1. Sc<sub>4</sub>Sb<sub>2</sub>Se<sub>9</sub> [Cm, No. 8]: r2SCAN+D3(BJ) cell volume per atom 25.0 Å3/atom
2. Ta<sub>2</sub>O<sub>5</sub> [Pbam, No. 55]: DFT (PBEsol) cell volume per atom 17.4 Å3/atom [experiment: Ta2O5 (Pmmm): volume = 12.73 Å³/atom (diffraction)]